{"compound": "Pd", "space_group": "Fm-3m", "method": "GGA-PBE", "average DOS within approximately ±0.2 eV of the Fermi level [states/eV per atom]": 2.230, "⟨v_F⟩ [10⁵ m/s]": 2.753, "unscreened plasma energy averaged over polarisation directions [eV]": 7.037, "ρ × λ (directional average) [10⁻¹⁶ Ω m²]": 4.333, "experimental value": "plasma energy = 6.5 eV (crystalline, Drude range up to 0.16 eV, damping 0.16 eV, optical)"}
{"compound": "TiSn3S8", "space_group": "R-3m", "method": "r²SCAN", "calculated VBM–CBM gap [eV]": 0.82}
{"compound": "lonsdaleite Si", "method": "Tersoff (force field)", "remark": "without LO-TO splitting", "maximum zone-center phonon frequency (no LO-TO splitting) [cm-1]": 536, "experimental value": "highest zone-centre phonon = 516 cm⁻¹ (4-layer polytype, powder, Raman at room temperature)"}
{"compound": "W4Se5Te3", "space_group": "P3m1", "system": "-1.5% uniaxial strain along [1-100]", "method": "SevenNet-0+D3(BJ) (machine-learned potential)", "cell volume per atom [Å^3/atom]": 21.6}